DFT results

RbCu2I3 (Cmcm)
functional: rev-vdW-DF2
formation energy from the elements: -0.60 eV/atom

BaVO$_2$N (Cm, No. 8)
functional: r2SCAN+rVV10
magnetic moment: 0.00 μB per atom

AgCrZrS$_4$ (Imma, No. 74)
functional: DFT (r2SCAN)
calculated VBM–CBM gap: 0.88 eV

HgCdO$_2$ (R$\bar{3}$m, No. 166)
functional: DFT (r2SCAN)
calculated E$_g$^dir: 0.90 eV

LiMnAlSb$_2$ (P$\bar{4}$m2, No. 115)
functional: r2SCAN linear response, mean field
T_N^MFA (linear response): 589 K

CoB (R$\bar{3}$m, No. 166)
functional: DFT (r2SCAN)
crystal density: 6.98 g cm⁻³
E$_{hull}$ (compound itself excluded from the hull): 288 meV atom⁻¹
E$_{coh}$: 5.46 eV/atom
DOS at E$_F$: 0.17 per eV per atom
experimental value: CoB (orthorhombic, Pnma): density = 7.32 g/cm³

NaOH (I4/m)
functional: DFT-PBE
magnetic moment: 0.00 μB per atom

ReF4 (P42/mnm)
functional: r2SCAN+rVV10
formation energy from the elements: -2.16 eV/atom

Pb$_3$TeO$_4$I$_2$ (Amm2, No. 38)
functional: DFT (r2SCAN)
calculated E$_g$^dir: 2.53 eV

Mg$_3$BiN (Pm$\bar{3}$m, No. 221)
functional: DFT (r2SCAN)
magnetic moment: 0.00 μB per atom

GdCu$_2$I$_4$Br (I4/m, No. 87)
functional: DFT (r2SCAN)
maximum magnetic moment on an individual atom: 6.97 μ_B
saturation magnetisation μ_0M_s: 0.00 T
energetic preference for ferromagnetism over the lowest-lying alternative ordering: -1 meV per magnetic atom

ZrTiN$_2$Cl$_2$ (P2$_1$/m, No. 11), ISPIN = 1
functional: r2SCAN+rVV10
cell volume per atom: 18.2 Å^3/atom

AgGaSeS (I2$_1$2$_1$2$_1$, No. 24)
functional: DFT-PBE
formation energy from the elements: -0.48 eV/atom

AgAuF$_4$ (P4/mbm, No. 127)
functional: rev-vdW-DF2
formation energy from the elements: -1.14 eV/atom

ScCr$_2$ (I4$_1$22, No. 98)
functional: DFT (r2SCAN)
crystal density: 4.57 g cm⁻³
E$_{hull}$ (compound itself excluded from the hull): 136 meV atom⁻¹
E$_{coh}$: 3.53 eV/atom
DOS at E$_F$: 0.83 per eV per atom

MoNiAs (Pnma)
functional: DFT-PBE
G: 56 GPa
modulus of elasticity: 154 GPa

LiFe$_2$Cr$_3$O$_8$ (R3m, No. 160)
functional: r2SCAN+U
crystal density: 4.64 g cm⁻³

Y$_4$Pt$_3$ (I$\bar{4}$3d, No. 220)
functional: DFT-PBE
formation energy from the elements: -1.08 eV/atom

Cu$_2$ZnO$_4$ (Imma, No. 74)
functional: DFT (r2SCAN)
formation energy from the elements: -0.78 eV/atom

Cs$_2$HgPb (Cmcm, No. 63)
functional: r2SCAN with spin-orbit coupling
r2SCAN spin splitting at the valence band maximum: 0.000 meV
α$_R$ (VBM, r2SCAN): 0.00 eV Å
r²SCAN spin-splitting energy ΔE at the CBM: 0.000 meV
r2SCAN Rashba coefficient α$_R$ at the CBM: 0.00 eV Å
valley splitting at the valence band maximum (r2SCAN): 0.000 meV

LuZnPSe (P63mc)
functional: r2SCAN+rVV10
magnetic moment: 0.00 μB per atom

Ba$_5$Ta$_4$S$_{15}$ (C2/c, No. 15)
functional: DFT (r2SCAN)
calculated VBM–CBM gap: 1.19 eV

Ni$_3$Al$_4$ (P4/mmm, No. 123)
functional: DFT-PBE
cell volume per atom: 13.5 Å^3/atom

LiClO$_4$·H$_2$O (P1, No. 1)
functional: hybrid DFT (HSE06)
calculated VBM–CBM gap: 7.96 eV

CsCdP (P4/nmm, No. 129)
functional: r2SCAN+rVV10
crystal density: 5.26 g cm⁻³
E$_{hull}$ (compound itself excluded from the hull): -77 meV atom⁻¹
E$_{coh}$: 2.38 eV/atom

UOS (P4/nmm)
functional: DFT (r2SCAN)
cell volume per atom: 16.6 Å^3/atom
experimental value: volume = 16.48 Å³/atom (diffraction)

CaMn$_3$Si$_4$O$_{12}$ (Im$\bar{3}$, No. 204)
functional: r2SCAN+U
magnetic moment: 0.25 μB per atom

Ca$_2$FeTiO$_6$ (P2$_1$/c, No. 14)
functional: DFT-PBE
cell volume per atom: 10.8 Å^3/atom

FeSeS (P2$_1$/c, No. 14)
functional: DFT (r2SCAN)
crystal density: 6.18 g cm⁻³
E$_{coh}$: 3.78 eV/atom

Ag$_2$TeO$_4$ (Fddd, No. 70)
functional: DFT-PBE
magnetic moment: 0.00 μB per atom

BaHg2P2 (I41/amd)
functional: DFT (r2SCAN)
bulk elastic modulus: 31 GPa

LiFeP2O7 (C2)
functional: PBE+U
crystal density: 3.26 g cm⁻³